cubic xenon [Im-3m, #229]; rVV10; theoretical band gap E_g 5.71 eV; vs expt.: Xe (solid, Fm-3m): band gap = 9.3 eV (55 K)
monoclinic K2PbBr4 [C2/m, #12]; PBE0; theoretical band gap E_g 4.46 eV
hexagonal ZnPbSi4N2 [P-6m2, #187], on the lattice of ZnPbGe4N2; rVV10; theoretical band gap E_g 0.00 eV
tetragonal BeCu2GeTe4 [I-4, #82]; TASK; theoretical band gap E_g 0.46 eV
rhombohedral GaSb2Se [R3m, #160]; HSE06+D3(BJ); theoretical band gap E_g 0.00 eV
Ag2MgGeS4 [I-42m]; HSE06; theoretical band gap E_g 1.88 eV
orthorhombic PdNiCuSn [Pmmm, #47]; r²SCAN-L; theoretical band gap E_g 0.00 eV
rhombohedral Lu3CoO [R-3c, #167]; r2SCAN; theoretical band gap E_g 0.00 eV
α-strontium metasilicate [C2/c, #15]; HSE06; theoretical band gap E_g 6.42 eV
tetragonal Nb2Cr3 [I4/mmm, #139]; r2SCAN; theoretical band gap E_g 0.00 eV
NbRu4Ge3 [Pmmm]; PBEsol; theoretical band gap E_g 0.00 eV
trigonal SrMgZn2In2 [P-3m1, #164]; HSE06; theoretical band gap E_g 0.00 eV
trigonal In5GaP3Sb3 [P3m1, #156]; HSE06; theoretical band gap E_g 0.00 eV
monoclinic MgZnO2 [C2/m, #12], -1.5% biaxial strain in the (001) plane; HSE06; theoretical band gap E_g 4.10 eV; vs expt.: Mg0.5Zn0.5O (alloy): band gap = 4.5 eV (film)
tetragonal In2Ga3As4Sb [I-4m2, #119], +2% uniaxial strain along [100], other dimensions held; r2SCAN; theoretical band gap E_g 0.00 eV
trigonal Ga3Se2S [P3m1, #156], at 8 GPa; vdW-DF-cx; theoretical band gap E_g 0.68 eV
ReO3 [P6/mmm]; HSE06; theoretical band gap E_g 0.00 eV; vs expt.: ReO3 (phase not stated): band gap = 0 eV (metallic, no gap)
monoclinic tin monosulfide [P21/m, #11]; LDA; theoretical band gap E_g 0.43 eV; vs expt.: SnS (orthorhombic, Pnma): band gap = 1.07 eV (ceramic)
monoclinic SbTeSe4 [C2, #5]; optPBE-vdW; theoretical band gap E_g 0.00 eV
CaCuO2 [P21/m], at 2 GPa; HSEsol; theoretical band gap E_g 0.00 eV; vs expt.: CaCuO2 (P4/mmm) at ambient pressure: band gap = 1.5 eV
monoclinic KRb2Ag3O6 [C2/m, #12]; DSH; theoretical band gap E_g 3.54 eV
tetragonal bromine [I4/m, #87]; r²SCAN+D3(BJ) (remark: doubtful: this method may have relaxed the cell to another structure than the given one); theoretical band gap E_g 1.45 eV
TbMnSb2 [P4/nmm], +2.4% biaxial strain in the (001) plane; PBEsol; theoretical band gap E_g 0.00 eV
trigonal In4Al2P5As [P3m1, #156], +0.8% biaxial strain in the (0001) plane; TPSS; theoretical band gap E_g 0.92 eV